Calculated properties

| Compound | Space group | Case | Theory | Remark | Maximum zone-center phonon frequency (no LO-TO splitting) [cm^-1] | observed |
|---|---|---|---|---|---|---|
| Co2PBr | P-6m2, No. 187 | - | DFT (PBE) | without LO-TO splitting | 403 | - |
| NiCuAl2 | P3m1, No. 156 | - | EAM (force field) | doubtful: it relaxed to a cell whose proportions differ from the given one's by over 8%; without LO-TO splitting | 298 | - |
| AgO | P4_2/mmc, No. 131 | - | DFT (PBEsol) | without LO-TO splitting | 477 | - |
| Si | Ia-3, No. 206 | -1.5% biaxial strain in the (001) plane | DFT-LDA | without LO-TO splitting | 481 | unstrained Si (Fd-3m): highest zone-centre phonon 523 cm⁻¹ (298 K, Raman scattering) |
| ordered CuI0.25Cl0.75 | P-43m, No. 215 | - | MACE-MPA-0 (machine-learned potential) | without LO-TO splitting | 194 | - |
| ordered Sr0.5Ba0.5HfO3 | P4/mmm, No. 123 | - | CHGNet 0.3.0 (machine-learned potential) | without LO-TO splitting | 701 | - |
| CaPd2P2 | I4/mmm, No. 139 | - | DFT (PBEsol) | without LO-TO splitting | 449 | - |
| Sc2H3P3O9 | P6_3/m, No. 176 | +3.6% biaxial strain in the (0001) plane | DFT (PBE) | without LO-TO splitting | 2416 | - |
| rock-salt HfN | Fm-3m | - | PET-OMAD-S (machine-learned potential) | without LO-TO splitting | 520 | - |
| MgHg5S6 | Cm, No. 8 | - | PET-OMat-S (machine-learned potential) | without LO-TO splitting | 316 | - |
| ordered Sc0.5In0.5N | P4/mmm, No. 123 | +3.38% shear strain between [100] and [001] | MACE-MPA-0 (machine-learned potential) | without LO-TO splitting | 466 | - |
| wurtzite CdSe | - | on the lattice of CdS | DFT (PBE) | without LO-TO splitting | 217 | - |
| AuCrC2O6 | R-3, No. 148 | - | MACE-MPA-0 (machine-learned potential) | doubtful: it relaxed to a cell whose proportions differ from the given one's by over 8%; without LO-TO splitting | 1274 | - |
| Pb2TiSnO6 | I4/m, No. 87 | - | DFT-LDA | without LO-TO splitting | 786 | - |
| GaSe | - | two-dimensional structure, -0.8% biaxial strain in its plane | MACE-MPA-0 (machine-learned potential) | without LO-TO splitting | 284 | - |
| KLaSn2O6 | P4/mmm, No. 123 | - | DFT (PBE) | without LO-TO splitting | 698 | - |
| BiSbSeTe2 | - | two-dimensional structure, +3.2% uniaxial strain in its plane, at right angles to a shortest lattice vector, other dimensions held | MACE-MPA-0 (machine-learned potential) | without LO-TO splitting | 188 | - |
| ZrSe2 | P4_2/nmc, No. 137 | - | DFT (PBE) | without LO-TO splitting | 223 | - |
| LiAg2O6 | P321 | - | SevenNet-0 (machine-learned potential) | doubtful: it relaxed to a cell whose proportions differ from the given one's by over 8%; without LO-TO splitting | 497 | - |
| InGaAlSb3 | Imm2, No. 44 | +2% biaxial strain in the (100) plane | PET-OMat-S (machine-learned potential) | without LO-TO splitting | 298 | - |
| ordered Sn1.5Ge0.5SiN4 | Pm, No. 6 | - | SevenNet-0 (machine-learned potential) | without LO-TO splitting | 900 | - |
| AgCdInSb2 | Cmc2_1, No. 36 | - | PET-MAD-S 1.6 (machine-learned potential) | doubtful: it relaxed to a cell whose proportions differ from the given one's by over 8%; without LO-TO splitting | 169 | - |
| CuPt-ordered GaAlAs2 | R3m | - | DFT (PBE) | without LO-TO splitting | 348 | - |
| bromargyrite (AgBr) | - | - | r2SCAN meta-GGA | without LO-TO splitting | 83 | highest zone-centre phonon 79 cm⁻¹ (290 K, far-infrared reflection) |